Computed values

Calculations on CdSe [Fm-3m] with DFT (r2SCAN) yield a volume of 23 Å³ per atom. In the lab, CdSe (P63mc) shows a volume of 28.05 Å³/atom (diffraction). With DFT-PBEsol, we obtain for W3Re [P2/m, monoclinic] a volume of 15 Å³ per atom.